Computed values

Formula	Space group	Theory	Result	expt.
silver	C2/m	PBE	cell length a 4.116 angstrom; lattice parameter b 4.174 angstrom; unit cell dimension c 2.909 angstrom; interaxial angle β in the conventional cell 134.5 deg	-
sodium gallium hydride	Cmcm	PBEsol	cell length a 6.902 angstrom; lattice parameter b 6.271 angstrom; unit cell dimension c 7.051 angstrom	a = 7.024, b = 6.458, c = 7.046 Å (diffraction, on the paper's own axes)